First-principles data

Within r2SCAN, Rb2CuAuCl2Br4 in I4/mmm, #139 (at 0.5 GPa) is found to have a cell volume per atom of 29 Å^3/atom.
ordered Ga0.8Al0.2P in R3m, #160 (+2.4% biaxial strain in the (0001) plane) was studied in PET-OMAD-S+D3(BJ) (machine-learned potential), where its cell volume per atom equals 20 Å^3/atom.
Within MACE-MPA-0 (machine-learned potential), Hf4MoCN4 in I4mm is found to have a cell volume per atom of 12 Å^3/atom.
Experimentally, AlAsO4 (P3121) has a volume of 13.61 Å³/atom (173 K, diffraction). Within MACE-MPA-0 (machine-learned potential), AlAsO4 in P1, #1 is found to have a cell volume per atom of 17 Å^3/atom.
Ti4CrPt3 in P4/mmm, #123 was studied in PBEsol, where its cell volume per atom equals 15 Å^3/atom.
Mg2Cd3S4Se in Imm2 was studied in HSE06, where its cell volume per atom equals 25 Å^3/atom.
Pd5Mg in C2/m, #12 was studied in PBEsol, where its cell volume per atom equals 15 Å^3/atom.
Within r2SCAN, Pu2SOCl2 in P-4m2, #115 is found to have a cell volume per atom of 22 Å^3/atom.
Within PET-MAD-S 1.6 (machine-learned potential), Ba2GeF8 in C2/m, #12 is found to have a cell volume per atom of 17 Å^3/atom.
Within PBEsol, HfZr3Mo2Si4 in Immm, #71 is found to have a cell volume per atom of 17 Å^3/atom.
Within HISS, HfZr2VN4 in C2, #5 (spins alternating (110) planes) is found to have a cell volume per atom of 11 Å^3/atom.
Within PET-OMat-S (machine-learned potential), Fe2NiB in I-4, #82 is found to have a cell volume per atom of 10 Å^3/atom.
Within PET-OMAD-S (machine-learned potential), V5Ta3 in P4/mmm, #123 is found to have a cell volume per atom of 15 Å^3/atom.
Mn2FeNi3 in P4/mmm was studied in PBEsol, where its cell volume per atom equals 11 Å^3/atom.
Within EAM (force field), TaMo2W3Al2 in C2, #5 (-1.5% biaxial strain in the (001) plane) is found to have a cell volume per atom of 17 Å^3/atom.
Sr4Sb2S in I4/mmm, #139 was studied in LDA, where its cell volume per atom equals 34 Å^3/atom.